Lattice constant a, by material and method

Ti3Cu3O (Fd-3m): calculated: r2SCAN 11.15 Å | lab: 11.24 Å (diffraction)
BaCu2SnS4 (P3121): calculated: r2SCAN 6.39 Å | lab: 6.353 Å (single crystal, 296 K, single-crystal X-ray diffraction)
Li2PbF6 (P-31m): calculated: PBEsol 5.031 Å; r2SCAN 5 Å | lab: 5.011 Å (293 K, powder X-ray diffraction); 5.01 Å (Li2ZrF6 type)
hexagonal RbNiF3 (P63/mmc): calculated: PBE+U 5.924 Å | lab: 5.843 Å (diffraction)
NaYbO2 (R-3m): calculated: HSE06 3.316 Å | lab: 3.351 Å (single crystal, 296 K, single-crystal X-ray diffraction); 3.345 Å (10 K, synchrotron powder X-ray diffraction); 3.35 Å (α-NaFeO2 type)
LaCoO3 (R-3c): calculated: PBEsol 5.403 Å; PBE 5.489 Å; LDA 5.351 Å; HSE06 5.394 Å; r2SCAN 5.423 Å | lab: 5.379 Å (rhombohedral perovskite)
SmPdP (P63/mmc): calculated: PBEsol 4.129 Å | lab: 4.198 Å (Ni2In type)
Ce2SbO2 (I4/mmm): calculated: PBEsol 3.936 Å | lab: 4.012 Å (diffraction)